{"formula": "3R-TaS2", "sg": "R3m", "xc": "LDA (VWN)", "DOS within ~0.2 eV of E_F [states/eV per atom]": 0.746, "average band velocity magnitude at E_F [10⁵ m/s]": 2.775}
{"formula": "CoNi₂Pt", "sg": "P2/m", "case": "in the unit cell of CoNi₂Cu", "xc": "PBEsol", "DOS within ~0.2 eV of E_F [states/eV per atom]": 1.198, "average band velocity magnitude at E_F [10⁵ m/s]": 2.929, "spin polarization near the Fermi level [%]": -64.30, "largest on-site spin moment [μ_B]": 1.629}
{"formula": "TaBiI", "sg": "P3m1", "xc": "rev-vdW-DF2", "DOS within ~0.2 eV of E_F [states/eV per atom]": 0.741, "average band velocity magnitude at E_F [10⁵ m/s]": 3.912}
{"formula": "C15 ScAl2", "sg": "Fd-3m", "xc": "PBE", "DOS within ~0.2 eV of E_F [states/eV per atom]": 0.608, "G_Hill [GPa]": 69.10, "Young's modulus E in the Hill approximation [GPa]": 164.4, "elastic stiffness coefficient c11 [GPa]": 189.0, "elastic stiffness coefficient c12 [GPa]": 37.89, "elastic stiffness coefficient c44 [GPa]": 65.10}
{"formula": "TiBi₂AlO₆", "sg": "R3̄", "case": "(0001) plane strained biaxially by +1.2%", "xc": "PBEsol", "DOS within ~0.2 eV of E_F [states/eV per atom]": 0.289, "elastic strain energy [meV atom⁻¹]": 3.439, "mean biaxial stress (tension positive) [GPa]": 4.029}
{"formula": "BiMnO₃", "sg": "P4mm", "xc": "LDA", "remark": "doubtful", "DOS within ~0.2 eV of E_F [states/eV per atom]": 0.153}
{"formula": "ZrTaC₂", "sg": "R3̄m", "case": "[0001], [11̄00] shear strain component = +3.6%", "xc": "r2SCAN+rVV10", "DOS within ~0.2 eV of E_F [states/eV per atom]": 0.275, "average band velocity magnitude at E_F [10⁵ m/s]": 7.593}
{"formula": "Ba₂RuTaO₆", "sg": "P4/mmm", "xc": "LAK", "DOS within ~0.2 eV of E_F [states/eV per atom]": 0.207, "spin polarization near the Fermi level [%]": -86.06, "largest on-site spin moment [μ_B]": 0.745}
{"formula": "Ba2CoWO6", "sg": "Fm-3m", "case": "+1.5% biaxial strain in the (001) plane", "xc": "PBE", "DOS within ~0.2 eV of E_F [states/eV per atom]": 0.444, "spin polarization near the Fermi level [%]": -99.99, "largest on-site spin moment [μ_B]": 2.568, "lab value": "unstrained Ba2CoWO6 (cubic double perovskite, rock-salt ordered, Fm-3m): ordered moment 2 μB (powder, for Co, 2 K, neutron diffraction)"}
{"formula": "Ba₂PbGeO₆", "sg": "P4/mmm", "case": "in the unit cell of Ba₂PbSnO₆", "xc": "r2SCAN+rVV10", "DOS within ~0.2 eV of E_F [states/eV per atom]": 0.381}
{"formula": "SnSiGe₂", "sg": "R3m", "case": "(0001) plane strained biaxially by +2%", "xc": "LDA", "DOS within ~0.2 eV of E_F [states/eV per atom]": 0.034, "elastic strain energy [meV atom⁻¹]": 8.880, "mean biaxial stress (tension positive) [GPa]": 2.872}
{"formula": "Y3Si2I", "sg": "P-3m1", "xc": "PBE", "DOS within ~0.2 eV of E_F [states/eV per atom]": 0.315}